First-principles data

PBEsol+D3(BJ) run on Au (space group Fm-3m), (110) surface, 4.3 Å film finished: vacuum work function = 5.31 eV [measured: work function = 5.37 eV (fcc, (110) face)]
SCAN run on rhombohedral Ga3AlP3As (11-20) surface (space group R3m), 3.9 Å thick film finished: valence band maximum below the vacuum level = 5.81 eV
vdW-DF-cx run on monoclinic WMoSTe3 (space group Cm), sheet, thickness of 3 layers finished: calculated smallest valence-to-conduction band gap at the same k-point = 0.534 eV
LDA run on orthorhombic PbGeSe2 (space group Pmc21) finished: Hill shear modulus = 22.32 GPa, aggregate Young's modulus Y (VRH) = 57.08 GPa, Poisson's ratio (Hill) = 0.278
PBEsol run on CaF2-type nickel disilicide (111) surface, 12.4 Å thick film finished: vacuum work function = 4.61 eV [measured: NiSi2 (Fm-3m): work function = 5.03 eV]
vdW-DF-cx run on Ag (space group R-3m), (0001) surface, 7.1 Å film (remark: doubtful: it includes the strain energy of another functional's geometry) finished: surface energy σ = 1.13 J m⁻² [measured: Ag (Fm-3m): mean surface energy = 1.1 J/m²]
PET-MAD-S 1.6 (machine-learned potential) run on PtPdGeSi (space group Pmn21), (100) surface, 3.6 Å film finished: surface energy σ = 1.02 J m⁻²
RPBE run on trigonal Mg3S2Se (space group P-3m1), Se-site P, 1-in-4 replacement (remark: doubtful: the moment doesn't fit the electron count, so bands are partly filled on this k-mesh) finished: total spin magnetic moment of the cell = 0.564 μ_B, largest local spin magnetic moment μ_spin = 0.132 μ_B
PBE run on trigonal Cd2ZnS3 (space group P3m1), Cd-site Mg (site 1 of 2), 1-in-8 replacement finished: lattice parameter a = 4.057 Å, lattice constant c = 10.01 Å, mean dopant-site bond length (CN = 4) = 2.458 Å, per-atom volume change ΔV/V_0 = -1.060 %
LAK run on BiSbTe3, sheet finished: valence band maximum below the vacuum level = 5.08 eV
rigid-ion Morse (force field) run on trigonal Ba2SrZr3O9 (space group P-3m1) finished: cell volume per atom = 14.6 A^3/atom
PBE run on Sn3SiS8, Sn-site Bi (site 2 of 2) in a sheet, 1-in-6 replacement finished: vacuum work function = 6.34 eV